hybrid DFT (HSE06) predicts that tetragonal Y$_4$AsTe$_3$(1 0 0) surface (space group No. 139) (15.0 Å thin film) has a calculated energy gap of 0.00 eV.
hybrid DFT (HSE06) gives a (110) thin film of Zr$_3$Fe$_2$Cu (around 9 Å in thickness) a calculated energy gap of 0.00 eV.
SOGGA predicts that the (010) surface of Y6C2NTe3 (space group C2/m) (5.6 Å film) has a calculated energy gap of 0.00 eV.
HSEsol gives monoclinic TiPt$_2$Zn$_2$(1 1 0) surface (space group No. 12) (9.8 Å thin film) a calculated energy gap of 0.00 eV.
r2SCAN+rVV10 predicts that tetragonal SrCuCrAs$_2$(1 0 0) surface (space group No. 119) (4.0 Å thin film) has a calculated energy gap of 0.00 eV.
DFT (r2SCAN) predicts that a (001) thin film of Ba$_2$PdGa$_2$ (roughly 11 angstroms thick, using the ordered phase's crystallographic axes, outermost gallium atoms replaced by cadmium) has a calculated energy gap of 0.00 eV.
PBEsol+DMFT gives hexagonal RhCo$_3$ (space group No. 194) a calculated energy gap of 0.00 eV.
hybrid DFT (HSE06) gives InGa3AlSb5 (space group Cm) a calculated energy gap of 0.80 eV.
DD-r2SCANH gives cubic SrSnO3 (space group Pm-3m) a calculated energy gap of 4.30 eV. When SrSnO3 (Pnma) is measured, the band gap is 4.16 eV.
DFT (r2SCAN) gives orthorhombic MnAl$_2$Ge (space group No. 63) a calculated energy gap of 0.00 eV.
sX-LDA predicts that orthorhombic BeZn$_2$SSe$_2$ (space group No. 44) has a calculated energy gap of 2.88 eV.
r2SCAN+SOC gives tetragonal Ca$_3$Y(0 0 1) surface (space group No. 129) (21.5 Å thin film) a calculated energy gap of 0.00 eV.
hybrid DFT (HSE06) gives monoclinic Sr$_5$N$_2$S$_2$(0 1 0) surface (space group No. 12) (9.7 Å thin film) a calculated energy gap of 1.48 eV.
HSE12s gives a (100) film of La3Ir (about 11 Å thick, with Y for the outermost La) a calculated energy gap of 0.00 eV.
DFT (r2SCAN) gives monoclinic cobalt antimony sulfide (CoSbS) (space group No. 14) a calculated energy gap of 0.00 eV. Measurements on CoSbS (Pbca) find a band gap of 0.62 eV (single crystal, 10 K, absorption edge in optical conductivity).
hybrid DFT (HSE06) gives the (10-10) surface of CaMgCu (space group P-62m) (6.5 Å film) a calculated energy gap of 0.00 eV.
hybrid DFT (HSE06) predicts that the (110) surface of Mo5Ir4Rh (space group P4/mmm) (5.8 Å film) has a calculated energy gap of 0.00 eV.
PBEsol+DMFT predicts that rhombohedral Fe$_5$Pt(11$\bar{2}$0) surface (space group No. 166) (7.7 Å thin film) (remark: not the ground state) has a calculated energy gap of 0.00 eV.
hybrid DFT (HSE06) predicts that a (001) thin film of Ti$_5$Ru$_6$As (roughly 13 angstroms thick, using the ordered phase's crystallographic axes, outermost titanium atoms replaced by manganese) has a calculated energy gap of 0.00 eV.
hybrid DFT (HSE06) predicts that orthorhombic Lu$_2$Pt (space group No. 62) has a calculated energy gap of 0.00 eV.
DFT (LDA) gives tetragonal Mg$_3$AuAg$_2$(1 0 1) surface (space group No. 123) (9.3 Å thin film) a calculated energy gap of 0.00 eV.
HSEsol predicts that tetragonal LaRhNiAl$_2$(1 0 0) surface (space group No. 129) (8.5 Å thin film) has a calculated energy gap of 0.00 eV.
vdW-DF-cx predicts that orthorhombic YGeBi(0 0 1) surface (space group No. 63) (10.4 Å thin film) has a calculated energy gap of 0.00 eV.
HSE06+D3(BJ) gives a sheet of ZrSeTe (space group P21/m) (1 layer) a calculated energy gap of 0.37 eV.